Ba3P3O10Cl (Pca21) by RPBE -> a-axis length 14.760 Å, b-axis length 5.766 Å, c 14.655 Å; vs lab value: a = 14.277, b = 5.597, c = 14.159 Å (293 K, diffraction, on the paper's own axes)